Relaxed structures from a DFT study of InGaZnO4 (R3m) with Ce on 11.1% of the Zn sites (1.4×10²¹ cm⁻³); crystal with Ga and Zn in separate layers, periodic array of neutral dopants, at the undoped r2SCAN lattice

They can include metastable forms, forms that only their symmetry keeps from distorting, and reference structures, such as a clean host or a free molecule. Many lattices were held, and may come from another functional.

A doped cell (1 Ce, 9 Ga, 9 In, 36 O and 8 Zn atoms, net moment 0.9 μB), relaxed in r2SCAN on the undoped crystal's lattice:
63
Lattice="-4.966 8.6013 0 9.932 0 0 4.966 -0.9557 -8.5883" pbc="T T T"
Zn 4.969 -0.949 -8.579
Zn 9.935 1.897 -8.561
O 8.286 0.947 -8.019
O 11.587 0.949 -8.02
O 4.971 0.982 -8.047
O 3.123 3.723 -7.978
O 6.827 3.72 -7.976
O 9.936 3.824 -8.022
O 1.668 6.672 -8.036
O 8.269 6.673 -8.035
O 4.97 6.857 -7.991
O 4.972 4.766 -6.176
Ga 4.969 0.965 -6.062
O 3.31 1.886 -6.059
O 6.63 1.884 -6.06
O 9.935 1.894 -6.115
Ga 9.935 3.804 -6.071
Ga 1.667 6.699 -6.074
Ga 8.271 6.699 -6.074
O 3.317 7.65 -6.066
O 0.003 7.656 -6.096
O 6.621 7.652 -6.067
Ga 8.285 0.947 -6.034
Ga 11.586 0.95 -6.034
Ga 3.281 3.785 -6.016
Ga 6.662 3.783 -6.012
O 1.652 4.784 -5.993
O 8.289 4.785 -5.99
Ga 4.97 6.724 -5.999
O 1.654 0.963 -4.082
O 4.969 1 -4.11
O 8.286 0.963 -4.083
O 0.003 3.747 -4.142
O 3.379 3.803 -4.107
O 6.56 3.802 -4.105
O -1.686 6.734 -4.144
O 1.692 6.732 -4.144
O 4.969 6.658 -4.083
In 1.686 4.763 -3.217
In 8.252 4.763 -3.216
In 0.003 7.69 -3.171
In 3.314 1.907 -3
In 6.625 1.906 -3
In 9.936 1.904 -2.998
In 4.969 4.776 -2.961
In 3.314 7.652 -3.025
In 6.624 7.651 -3.024
O 0.002 5.729 -2.267
O 3.337 -0.026 -1.978
O 6.601 -0.025 -1.978
O 9.935 -0.013 -1.95
O 1.655 2.917 -1.986
O 8.285 2.916 -1.988
O 3.264 5.728 -1.992
O 6.673 5.726 -1.992
O 4.969 2.862 -1.938
Ce 0.013 5.706 -0.095
Zn 3.277 0.05 -0.024
Zn 6.661 0.054 -0.025
Zn 1.705 2.792 -0.033
Zn 8.237 2.791 -0.036
Zn 3.394 5.747 -0.049
Zn 6.551 5.744 -0.047

A doped cell at another concentration (CeGa4In4Zn3O16, net moment 1 μB), relaxed in r2SCAN on the undoped crystal's lattice:
{"group": "R3m", "cell": {"a": 6.621, "c": 25.765}, "sites": [["Ce", "3a", 0, 0, 0.0037], ["Ga", "3a", 0, 0, 0.5694], ["Ga", "9b", 0.1685, 0.337, 0.8993], ["In", "3a", 0, 0, 0.7804], ["In", "9b", 0.1698, 0.3396, 0.1228], ["O", "3a", 0, 0, 0.0882], ["O", "3a", 0, 0, 0.4942], ["O", "3a", 0, 0, 0.6453], ["O", "3a", 0, 0, 0.9066], ["O", "9b", 0.0065, 0.5032, 0.0768], ["O", "9b", 0.0131, 0.5066, 0.4925], ["O", "9b", 0.1677, 0.3353, 0.2326], ["O", "9b", 0.1821, 0.3643, 0.9753], ["Zn", "9b", 0.1675, 0.3349, 0.3348]]}
